Simulation summary

1. HfTaNbIr (F-43m): r2SCAN meta-GGA lattice constant a 6.511 Å, crystal density 15.51 g/cm3, mean NN distance 2.819 Å
2. CsScS2 (cesium scandium sulfide) (P63/mmc): r2SCAN meta-GGA lattice constant a 3.878 Å, c 15.90 Å, crystal density 3.880 g/cm3, mean NN distance 2.830 Å, minimum first-shell distance around S 2.630 Å, longest S–X distance (X = first-shell neighbor) 2.630 Å
3. GaAl2BN4 (I-4): DFT (PBEsol) lattice constant a 4.234 Å, c 8.376 Å, crystal density 4.214 g/cm3, mean NN distance 1.726 Å, minimum first-shell distance around B 1.616 Å, longest B–X distance (X = first-shell neighbor) 1.616 Å
4. SrBi2S6 (P-31m), -1% uniaxial strain along [1-100]: r2SCAN meta-GGA lattice constant a 6.638 Å, c 6.579 Å, crystal density 4.579 g/cm3, mean NN distance 2.662 Å, minimum first-shell distance around S 2.615 Å, longest S–X distance (X = first-shell neighbor) 2.629 Å
5. Zr2CO (P4/mmm): r2SCAN meta-GGA lattice constant a 3.286 Å, c 4.630 Å, crystal density 6.991 g/cm3, mean NN distance 2.315 Å
6. wurtzite CdSe, at 8 GPa: r2SCAN meta-GGA lattice constant a 4.169 Å, c 6.835 Å, crystal density 6.179 g/cm3, mean NN distance 2.556 Å, minimum first-shell distance around Cd 2.556 Å, longest Cd–X distance (X = first-shell neighbor) 2.557 Å [observed: CdSe (P63mc) at ambient pressure: density = 5.74 g/cm³ (300 K); CdSe (wurtzite, P63mc) at ambient pressure: a = 4.309 Å (table headed low temperature)]
7. Mg2CuGaSe4 (magnesium copper gallium selenide) (I-42m), +1.6% uniaxial strain along [110]: r2SCAN meta-GGA lattice constant a 5.826 Å, c 11.39 Å, crystal density 4.276 g/cm3, mean NN distance 2.467 Å, minimum first-shell distance around Mg 2.559 Å, longest Mg–X distance (X = first-shell neighbor) 2.565 Å
8. ScAg5 intermetallic (P-62m): r2SCAN meta-GGA lattice constant a 5.054 Å, c 4.842 Å, crystal density 9.060 g/cm3, mean NN distance 2.911 Å
9. MgCN2 (R-3m): HSE06 hybrid DFT lattice constant a 3.270 Å, c 14.10 Å, crystal density 2.454 g/cm3, mean NN distance 1.466 Å, minimum first-shell distance around Mg 2.200 Å, longest Mg–X distance (X = first-shell neighbor) 2.200 Å [observed: a = 3.273, c = 14.128 Å (powder X-ray diffraction)]
10. Sn4Te4SeS (P2/m): r2SCAN+rVV10 lattice constant a 7.174 Å, lattice constant b 4.160 Å, c 10.14 Å, crystal density 6.225 g/cm3, mean NN distance 2.919 Å, lattice parameter β (conventional cell) 104.9 °
11. In2GaAsSb2 (P-4m2), at 2 GPa: r2SCAN meta-GGA lattice constant a 4.377 Å, c 18.59 Å, crystal density 5.759 g/cm3, mean NN distance 2.649 Å, minimum first-shell distance around Ga 2.637 Å, longest Ga–X distance (X = first-shell neighbor) 2.644 Å
12. Ba4GeAs (P4/mmm): r2SCAN meta-GGA lattice constant a 5.617 Å, c 7.922 Å, crystal density 4.629 g/cm3, mean NN distance 3.436 Å, average distance between As and its 8 nearest neighbours 3.435 Å
13. Cd2InPN4 (Pmn21): r2SCAN meta-GGA lattice constant a 6.474 Å, lattice constant b 6.010 Å, c 5.510 Å, crystal density 6.609 g/cm3, mean NN distance 1.860 Å
14. Ga3P2As (P63mc): r2SCAN meta-GGA lattice constant a 3.892 Å, c 19.27 Å, crystal density 4.548 g/cm3, mean NN distance 2.379 Å
15. Ba2Zn4Al2SiGe (Amm2), -1.5% uniaxial strain along [001]: r2SCAN meta-GGA lattice constant a 6.369 Å, lattice constant b 6.401 Å, c 10.60 Å, crystal density 5.308 g/cm3, mean NN distance 2.751 Å, minimum first-shell distance around Ge 2.612 Å
16. BaSrAg2S2Se (Cm), at 3 GPa: r2SCAN meta-GGA lattice constant a 14.48 Å, lattice constant b 4.340 Å, c 5.980 Å, crystal density 5.434 g/cm3, mean NN distance 2.661 Å, minimum first-shell distance around Se 2.659 Å
17. CoMnB (cobalt manganese boride) (Fmmm): r2SCAN meta-GGA lattice constant a 4.192 Å, lattice constant b 7.196 Å, c 7.034 Å, crystal density 7.806 g/cm3, mean NN distance 2.134 Å, average distance between Mn and its 15 nearest neighbours 2.476 Å
18. Sr2CdO3 (strontium cadmium oxide) (Immm): HSE06 hybrid DFT lattice constant a 3.539 Å, lattice constant b 5.063 Å, c 10.54 Å, crystal density 5.902 g/cm3, mean NN distance 2.447 Å
19. rock salt YP (Fm-3m): r2SCAN meta-GGA lattice constant a 5.681 Å, crystal density 4.344 g/cm3, mean NN distance 2.840 Å, average distance between Y and its 6 nearest neighbours 2.840 Å [observed: a = 5.661 Å (NaCl type), density = 4.32 g/cm³ (X-ray)]
20. BeZnS2 (beryllium zinc sulfide) (R3m): r2SCAN meta-GGA lattice constant a 3.630 Å, c 17.86 Å, crystal density 3.384 g/cm3, mean NN distance 2.163 Å, minimum first-shell distance around Zn 2.281 Å, longest Zn–X distance (X = first-shell neighbor) 2.317 Å
21. Cu2HgGeTe2SSe (Cm), +2.4% uniaxial strain along [001]: r2SCAN meta-GGA lattice constant a 8.363 Å, lattice constant b 8.363 Å, c 7.200 Å, crystal density 6.299 g/cm3, mean NN distance 2.433 Å, minimum first-shell distance around Ge 2.301 Å
22. CaSnS2 (P4/mmm): r2SCAN meta-GGA lattice constant a 4.073 Å, c 5.765 Å, crystal density 3.872 g/cm3, mean NN distance 2.880 Å
23. chalcopyrite AgGaS2 (I-42d): r2SCAN meta-GGA lattice constant a 5.756 Å, c 10.39 Å, crystal density 4.663 g/cm3, mean NN distance 2.354 Å, average distance between Ga and its 4 nearest neighbours 2.287 Å [observed: a = 5.743, c = 10.26 Å (chalcopyrite), density = 4.72 g/cm³ (chalcopyrite, X-ray)]
24. In2MnZnF6 (indium manganese zinc fluoride) (Fm-3m): HSE06 hybrid DFT lattice constant a 8.419 Å, crystal density 5.164 g/cm3, mean NN distance 2.257 Å, minimum first-shell distance around In 2.977 Å, longest In–X distance (X = first-shell neighbor) 2.977 Å